Task: estimate the PET-OMAD-S (machine-learned potential) result for Be₂Hg₂MgSe₅ (I4̄m2).
Answer: elastic constant C44 16.85 GPa, Poisson's ratio (Hill average) 0.357, longitudinal speed of sound in a polycrystal 3.695 km/s, transverse speed of sound in a polycrystal 1.741 km/s and elastic Debye temperature 205.2 K

Q: What does r2SCAN give for moncheite (platinum ditelluride)?
A: The lattice constant a is 4.047 Å, the density is 9.622 g/cm³, the mean distance to the nearest neighbour is 2.706 Å, the shortest distance from Te to its first shell of neighbours is 2.706 Å and the longest distance from Te to its first shell of neighbours is 2.706 Å.
In experiments on PtTe2 (P-3m1), a = 4.025, c = 5.224 Å (trigonal 1T (CdI2 type), single crystal, X-ray diffraction) and the density is 9.8 g/cm³ (CdI2 type, single crystal, slightly Pt-deficient, trace S, hydrostatic weighing).

Task: estimate the r2SCAN+SOC result for AuIn₁₂PtSr₂ (I4/mmm).
Answer: volume 26 Å³/atom

Q: What does MN15-L give for nitrogen (P6₃/mmc)?
A: The onset of strong absorption (10 per μm) is 8.872 eV, the reflectance at 589 nm is 2.544 %, the refractive index at 589 nm is 1.380, the extinction coefficient at 589 nm is 0.000, the refractive index at 193 nm is 1.500 and the extinction coefficient at 193 nm is 0.000.
Experiment gives N2 (solid) a refractive index of 1.22 (4 K).